C14H12O8S4 [P-1] by r²SCAN+D3(BJ) => harmonic average of the effective mass of holes over crystal directions 2.154 m_0
Hf4SnC3 [P63/mmc] by PBEsol => V/N 14.7 Å³ per atom
BaMgAu [P-62m], +3% uniaxial deformation along [11-20], cell otherwise fixed by r²SCAN => average nearest-neighbour interatomic distance 3.058 Å, minimum first-shell distance around Mg 2.829 Å, maximum distance from Mg to its first-shell neighbors 3.685 Å
Lu3AlO6 [Cmc21] by HSE06 => computed lowest direct band-gap energy E_dir 5.806 eV
K6H2ClF3 [Cm] by WC (remark: doubtful: it includes the strain energy of another functional's geometry) => ΔEf -1.73 eV atom⁻¹
TiAuTl2 [P4/mmm] by SCAN+rVV10 => D(E) averaged from about 0.2 eV below to about 0.2 eV above EF 0.522 states/eV per atom, average band velocity magnitude at EF 4.505 10⁵ m/s
SnHg3S4 [P-43m] by HSE06 => computed lowest direct band-gap energy E_dir 1.633 eV, harmonic average of the effective mass of holes over crystal directions 0.916 m_0, stiffness matrix element C11 62.07 GPa, stiffness matrix element C12 47.63 GPa, stiffness matrix element C44 -1.67 GPa
NpTeO5, isolated sheet by r²SCAN => magnetization M 0.14 μB per atom
hcp Mg [P63/mmc], +2% equibiaxial strain in (0001) by r²SCAN => a-axis lattice constant 3.235 Å, maximum distance from Mg to its first-shell neighbors 3.235 Å [expt.: unstrained Mg (hcp, P63/mmc): a = 3.209, c = 5.211 Å (powder, 300 K, X-ray diffraction)]
SnGe2SSe5 [Cm] by AK13 => computed lowest direct band-gap energy E_dir 1.328 eV
1T-NbTe2 [P-3m1] by r²SCAN+D3(BJ) => D(E) averaged from about 0.2 eV below to about 0.2 eV above EF 0.626 states/eV per atom, average band velocity magnitude at EF 4.578 10⁵ m/s, structural energy difference relative to the C2/m form 36.75 meV per atom
Y3InN [Pm-3m] by r²SCAN+SOC => computed band gap 0.00 eV
PbGe2Si5 [Pmm2], P = 2 GPa by HSE06 => strong-absorption onset (α = 10 μm⁻¹) 2.261 eV, optical reflectivity at a wavelength of 589 nm 39.65 %, RI at 589 nm 4.377, RI at 193 nm 1.149, k (193 nm) 2.965
CaTiIrAl [P4/nmm] by SCAN+rVV10 (remark: doubtful: the average over energy may be far from the value at the Fermi level itself, and can even change the other way) => D(E) averaged from about 0.2 eV below to about 0.2 eV above EF 0.280 states/eV per atom
Co2Ga2Ge [P-3m1] by r²SCAN => D(E) averaged from about 0.2 eV below to about 0.2 eV above EF 0.633 states/eV per atom
LaNiRhSn2 [P4/nmm] by HSE06 => computed band gap 0.00 eV
Pd7Al3 [C2/m] by SCAN+rVV10 (remark: doubtful: it includes the strain energy of another functional's geometry) => ΔEf -0.84 eV atom⁻¹
BaPbZr2O6 [Amm2] by MACE-MPA-0 (machine-learned potential) => V/N 15.3 Å³ per atom
SrAgO2 [P4/mmm] by r²SCAN => stiffness matrix element C13 28.82 GPa, stiffness matrix element C33 142.0 GPa, stiffness matrix element C44 27.78 GPa, Poisson's ratio νH in the Hill approximation 0.283, longitudinal sound speed in the polycrystalline material 5.276 km/s, transverse wave speed cT in a polycrystalline solid 2.901 km/s
PdFe [Pm-3m] by PBEsol (remark: not the ground state; without LO-TO splitting) => top zone-centre optical mode 185 cm-1
CuNiPt6 [I4/mmm] by PBEsol => D(E) averaged from about 0.2 eV below to about 0.2 eV above EF 1.507 states/eV per atom
MnCo [Pm-3m], under uniaxial strain of +4.5% in the [001] direction by GW (G0W0 from PBEsol) => computed band gap 0.00 eV
SrGeF [R-3m], applied [1-100]–[11-20] shear of +4.5% by PBEsol+D3 => conduction-band effective mass 0.08 m_0
ordered Sb2S1.5Se1.5, isolated sheet by SCAN => conduction-band effective mass 0.22 m_0